DFT results

compound & space group & system & method & result & experiment \\
\hline
NiMo3 & P2/m & - & DFT (PBEsol) & density 10.11 g/cm^3; mean distance to the closest neighbouring atom 2.590 Å; lattice constant a 2.590 Å; b-axis lattice constant 4.328 Å; unit-cell parameter c 5.148 Å; β angle of the conventional unit cell 99.53 deg & - \\
AuCu$_{7}$O$_{4}$ & P2/m, no. 10 & - & DFT (PBEsol) & m$_{e}$* 1.76 m₀ & - \\
body-centered cubic vanadium & - & - & r2SCAN meta-GGA & volume per atom 13.3 Å3/atom & volume 13.88 Å³/atom (diffraction) \\
ordered Hf$_{0.5}$Ti$_{0.5}$N & P4/mmm, no. 123 & +0.5% biaxial strain in the (100) plane & DFT (PBE) & density of states N(E) averaged over approximately E$_{F}$ ± 0.2 eV 0.404 states/eV per atom; mean carrier speed at the Fermi energy 7.446 10⁵ m/s & - \\
CrMoO$_{6}$ & P4mm, no. 99 & on the lattice of WMoO6 & SevenNet-0 (machine-learned potential) & wavenumber of the lowest-lying optical phonon at the Brillouin zone centre (negative if imaginary) -382.3 1/cm & - \\
VN & Fm-3m & - & DFT-LDA & density 6.527 g/cm^3; mean distance to the closest neighbouring atom 2.022 Å; lattice constant a 4.043 Å; mean distance between the nitrogen site and the 6 closest atoms 2.022 Å & density 6.04 g/cm³ (cubic), a = 4.13 Å (B1 (rock-salt), approximate composition) \\
MgMnC$_{2}$O$_{6}$ & R$\bar{3}$, no. 148 & - & PET-OMat-S (machine-learned potential) & bulk modulus B$_{0}$ 98 GPa & - \\
ScVBr$_{6}$ & P$\bar{3}$1m, no. 162 & - & rVV10 & volume per atom 29.5 Å3/atom & - \\
2H-gold & - & +0.5% biaxial strain in the (11-20) plane & SevenNet-l3i5 (machine-learned potential) & volume per atom 18.2 Å3/atom & unstrained Au (P63/mmc): volume 17.77 Å³/atom (diffraction) \\
GeSSe & - & two-dimensional crystal, on the lattice of SnSSe & HSE03 & theoretical smallest valence-to-conduction band gap at the same k-point 1.157 eV & - \\
RbCuScN$_{2}$ & P$\bar{4}$m2, no. 115 & +2% uniaxial strain along [100] & DFT (PBEsol) & theoretical E$_{g}$ 0.00 eV & - \\
ordered W$_{0.5}$Mo$_{0.5}$S$_{2}$ & - & two-dimensional crystal & DFT (PBE) & ionization energy 5.74 eV & - \\